DFT results

We ran PBEsol on NbIr3 (Pm-3m) (at 7.5 GPa) and found that its bulk modulus B is 381 GPa.
We ran PET-OMAD-S (machine-learned potential) on K2TaPO6 (Fm-3m) and found that its bulk modulus B is 213 GPa.
When ZrNbSi$_2$ (Pm) is calculated with MACE-MPA-0 (machine-learned potential), the bulk modulus B is 170 GPa.
We ran MACE-MPA-0 (machine-learned potential) on Th$_2$InH$_4$ (I4/mcm) (on the lattice of Th2AlH4) and found that its bulk modulus B is 121 GPa.
When Hf3VSi8 (C222) is calculated with PET-OMat-S (machine-learned potential), the bulk modulus B is 142 GPa.
We ran MACE-MPA-0+D3(BJ) (machine-learned potential) on CdAgPO4 (Cmcm) and found that its bulk modulus B is 105 GPa.
We ran SevenNet-0 (machine-learned potential) on FeCoPdNi (Pmmm) and found that its bulk modulus B is 140 GPa.
We ran EAM (force field) on Co$_2$Ag (P-3m1) and found that its bulk modulus B is 154 GPa.
We ran SevenNet-0+D3(BJ) (machine-learned potential) on ordered Hf$_{0.25}$Zr$_{0.75}$O$_2$ (C2/c) and found that its bulk modulus B is 163 GPa.
When Cd$_2$AsI (R3m) is calculated with optB88-vdW, the bulk modulus B is 29 GPa.
When simple cubic antimony is calculated with PBE, the bulk modulus B is 54 GPa. Measurements on Sb (R-3m) find a bulk modulus of 38.3 GPa (measurement temperature between 1 and 300 K).
We ran PBEsol on Ba$_2$AlNbO$_6$ (barium aluminum niobate) (P4/mmm) (on the lattice of Ba2FeNbO6) and found that its bulk modulus B is 145 GPa.
We ran MACE-MPA-0 (machine-learned potential) on HfFeCoNi (P4mm) and found that its bulk modulus B is 150 GPa.
We ran PET-OMAD-S (machine-learned potential) on GeO$_2$ (germania) (Pa-3) and found that its bulk modulus B is 259 GPa. Measurements on GeO2 (argutite, P42/mnm) find a bulk modulus of 258 GPa (isothermal).
We ran PET-OMat-S (machine-learned potential) on Hf$_2$Zr$_2$NbN$_5$ (R-3m) and found that its bulk modulus B is 248 GPa.
We ran PBE+D3(BJ) on BaHgO$_2$ (R-3m) and found that its bulk modulus B is 48 GPa.
We ran LAK on B3 aluminum phosphide and found that its bulk modulus B is 90 GPa. As measured, it has a bulk modulus of 95 GPa.
When austenite (iron) is calculated with AM05 (remark: not the ground state; doubtful), the bulk modulus B is 327 GPa. Experimentally, it has a bulk modulus of 127 GPa (fcc, zero-pressure term of linear pressure fit, synchrotron X-ray diffraction).
We ran PET-OMat-S (machine-learned potential) on AgTiAl$_2$ (P-6m2) and found that its bulk modulus B is 108 GPa.
When VZn$_2$Al (P4/mmm) is calculated with LDA, the bulk modulus B is 145 GPa.
We ran MACE-MPA-0 (machine-learned potential) on ScYAl$_2$O$_6$ (P-3m1) and found that its bulk modulus B is 174 GPa.
When CuAsTe$_2$ (P-4m2) is calculated with PET-OMat-S (machine-learned potential), the bulk modulus B is 37 GPa.
When Rh (rhodium metal) is calculated with PBE, the bulk modulus B is 257 GPa. In experiments on it, the bulk modulus is 269 GPa.
When CoMo$_2$ (Fmmm) is calculated with PBEsol, the bulk modulus B is 278 GPa.
We ran MACE-MPA-0 (machine-learned potential) on Ru$_3$Co$_5$Si$_8$ (Cm) and found that its bulk modulus B is 181 GPa.
We ran PET-OMat-S+D3(BJ) (machine-learned potential) on zinc-blende boron phosphide and found that its bulk modulus B is 160 GPa. Measurements on BP (F-43m) find a bulk modulus of 175 GPa (polycrystal, 298 K).
We ran PBEsol on Fe$_3$Mn (Pm-3m) (remark: doubtful) and found that its bulk modulus B is 319 GPa.
We ran MACE-MPA-0 (machine-learned potential) on TiNbCu$_4$ (F-43m) and found that its bulk modulus B is 145 GPa.
When rock-salt hafnium nitride (Fm-3m) is calculated with PBE, the bulk modulus B is 270 GPa. Experiment gives HfN (Fm-3m) a bulk modulus of 260 GPa.
When VTaC2 (I41/amd) is calculated with PET-OMat-S (machine-learned potential), the bulk modulus B is 294 GPa.
When lonsdaleite-type tin is calculated with optB86b-vdW, the bulk modulus B is 40 GPa. Experiment gives Sn (I41/amd) a bulk modulus of 52.3 GPa.
We ran GFN1-xTB (tight binding) on B$_4$N$_3$P (Cm) and found that its bulk modulus B is 287 GPa.